Calculated properties

Mg<sub>2</sub>ZnO<sub>3</sub> in No. 164, -1% [0001] uniaxial strain / DFT (PBE) / volume per atom 9.7 Å3/atom
Zn<sub>3</sub>GeO<sub>4</sub> in No. 8 / PBE+D3 / volume per atom 13.1 Å3/atom
CsLaSi<sub>4</sub> in No. 47 / DFT (PBE) / volume per atom 28.8 Å3/atom
CoIn<sub>3</sub> in No. 136 / SevenNet-0 (machine-learned potential) / volume per atom 21.4 Å3/atom; vs expt.: volume = 20.68 Å³/atom (diffraction)